Simulation summary

## PtSbSe (P3m1)
r²SCAN results
lattice constant a: 3.912 Å
lattice constant c: 4.990 Å
density: 9.936 g/cm³
mean distance to the nearest neighbour: 2.621 Å
shortest distance between two atoms: 2.614 Å

## barium platinum boride BaPt4B4 (I4/m)
r²SCAN results
lattice constant a: 8.498 Å
lattice constant c: 3.535 Å

## AgCu2Zn3 (P4/mmm)
r²SCAN results
lattice constant a: 2.836 Å
lattice constant c: 10.06 Å

## Ta4Cr3 (Cmmm)
r²SCAN results
lattice constant a: 4.867 Å
lattice constant b: 8.427 Å
lattice constant c: 5.236 Å

## cubic BaSnO3 (Pm-3m), As substituting for Sn, 1 in 7
r²SCAN results
lattice constant a: 4.121 Å
mean distance from the doped site to its 6 nearest neighbours: 1.950 Å
change in volume per atom: -0.748 %

## Pt7Sn3 (C2/m)
GGA-PBEsol results
lattice constant a: 15.42 Å
lattice constant b: 3.933 Å
lattice constant c: 5.566 Å
density: 17.20 g/cm³
mean distance to the nearest neighbour: 2.738 Å
β of the conventional cell: 100.0 °

## α-GeSe
r2SCAN+rVV10 results
lattice constant a: 11.00 Å
lattice constant b: 3.795 Å
lattice constant c: 4.563 Å
experiment: a = 10.828, b = 3.834, c = 4.382 Å (orthorhombic Pnma, 300 K, Pnma setting, powder XRD, on the paper's own axes)

## Cd3Zn4SSe6 (Cm)
r²SCAN results
lattice constant a: 13.68 Å
lattice constant b: 4.091 Å
lattice constant c: 12.40 Å
β of the conventional cell: 95.75 °

## copper tin telluride Cu2SnTe3 (Cm), S(Te) (next to 3 Cu and 1 Sn), 1 in 15
r²SCAN results
lattice constant a: 7.430 Å
lattice constant b: 12.88 Å
lattice constant c: 4.327 Å
mean distance from the doped site to its 4 nearest neighbours: 2.343 Å
change in volume per atom: -2.284 %

## Mg2Cd4Se3Te3 (Cm)
r²SCAN results
lattice constant a: 16.49 Å
lattice constant b: 4.459 Å
lattice constant c: 10.59 Å

## AuCu6Sn5 (P-6m2)
r²SCAN results
lattice constant a: 4.092 Å
lattice constant c: 15.05 Å

## TaW3S7Se (Pm), Cl(S) (site 5 of 7), 1 in 28
r2SCAN+D3(BJ) results
lattice constant a: 5.583 Å
lattice constant b: 3.223 Å
lattice constant c: 12.40 Å
mean distance from the doped site to its 3 nearest neighbours: 2.495 Å
change in volume per atom: 0.008 %

## ordered Mg0.4Cd0.6S0.2Se0.8 (Cm)
r²SCAN results
lattice constant a: 7.351 Å
lattice constant b: 4.244 Å
lattice constant c: 17.53 Å

## MgNbIrNi intermetallic (F-43m), Ag(Ir), 1 in 8
r²SCAN results
lattice constant a: 6.210 Å
mean distance from the doped site to its 8 nearest neighbours: 2.732 Å
change in volume per atom: 1.012 %

## NbV2 (P63/mmc)
r²SCAN results
lattice constant a: 5.092 Å
lattice constant c: 8.054 Å

## potassium thallium telluride KTlTe5 (Cm), Cs(K), 1 in 4
r²SCAN results
lattice constant a: 11.39 Å
lattice constant b: 9.110 Å
lattice constant c: 5.707 Å
mean distance from the doped site to its 9 nearest neighbours: 3.842 Å
change in volume per atom: 2.083 %